monoclinic cesium gallium selenide CsGaSe₂ in C2, monoclinic, neutral Se vacancy (V_Se) (4-fold site), 32-atom simulation cell
functional: HSE
calculated largest spacing between adjacent energy levels near the Fermi level: 2.631 eV
calculated E_LUMO − E_HOMO: 2.631 eV

orthorhombic aluminum tetraoxycarbide in Cmc2₁, orthorhombic, O-site S (S_O) (site 2 of 3), with 12.5% sulfur
functional: HSE
calculated largest spacing between adjacent energy levels near the Fermi level: 2.984 eV
calculated E_LUMO − E_HOMO: 2.984 eV

tetragonal lithium barium arsenide Li₂BaAs₂ in I4/mmm, tetragonal
functional: r²SCAN
calculated largest spacing between adjacent energy levels near the Fermi level: 0.363 eV
calculated E_LUMO − E_HOMO: 0.363 eV

rhombohedral lanthanum gallate in R3̄c, rhombohedral, Ga-site Ti (Ti_Ga), with 12.5% titanium
functional: GGA-PBEsol
calculated largest spacing between adjacent energy levels near the Fermi level: 3.462 eV
calculated E_LUMO − E_HOMO: 0.273 eV
experiment: undoped LaGaO3 (orthorhombic perovskite, Pnma): band gap = 4.4 eV

gamma-gallium(II) selenide, Se-site Ru (Ru_Se) (site 2 of 2), 1/14 substitution
functional: rVV10
remark: doubtful: the moment doesn't fit the electron count, so bands are partly filled on this k-mesh
calculated largest spacing between adjacent energy levels near the Fermi level: 0.365 eV
calculated E_LUMO − E_HOMO: 0.000 eV
experiment: undoped GaSe (R3m): band gap = 2.1 eV (Photoluminescence)

orthorhombic barium lutetium oxide Ba₂Lu₂O₅ in Ima2, orthorhombic
functional: r2SCAN+D3(BJ)
calculated largest spacing between adjacent energy levels near the Fermi level: 2.603 eV
calculated E_LUMO − E_HOMO: 2.603 eV

monoclinic BaSb₂P in C2/m, monoclinic, neutral Sb antisite on the P site (Sb_P), 32-atom simulation cell
functional: N12-SX
calculated largest spacing between adjacent energy levels near the Fermi level: 0.249 eV
calculated E_LUMO − E_HOMO: 0.249 eV

monoclinic ordered In₀.₈Al₀.₂P₀.₆As₀.₄ in Cm, monoclinic
functional: r2SCAN+SOC
calculated largest spacing between adjacent energy levels near the Fermi level: 1.002 eV
calculated E_LUMO − E_HOMO: 1.002 eV

cubic BAs in F-43m, Ga substituting for B, 1 in 16
functional: r2SCANh
calculated largest spacing between adjacent energy levels near the Fermi level: 1.799 eV
calculated E_LUMO − E_HOMO: 1.799 eV
experiment: undoped BAs (cubic, F-43m): band gap = 1.81 eV

elpasolite-type K₂LiFeF₆, neutral interstitial F (Fᵢ), 30-atom simulation cell
functional: GW (G0W0@r2SCAN)
remark: doubtful
calculated largest spacing between adjacent energy levels near the Fermi level: 2.259 eV

high-pressure δ-vanadium(V) oxide, vanadium-site Rh (Rh_V), with 12.5% rhodium
functional: HSE
remark: doubtful
calculated largest spacing between adjacent energy levels near the Fermi level: 1.190 eV
experiment: undoped V2O5 (layered bulk V2O5, Pmmn): optical gap = 2.35 eV (optical measurement from earlier literature)

trigonal sodium sulphite in P3̄, trigonal, neutral S vacancy (V_S), 36-atom simulation cell
functional: HSE
calculated largest spacing between adjacent energy levels near the Fermi level: 2.946 eV
calculated E_LUMO − E_HOMO: 0.000 eV
total magnetic moment per cell: 4 μ_B
largest local magnetic moment (spin contribution): 1.247 μ_B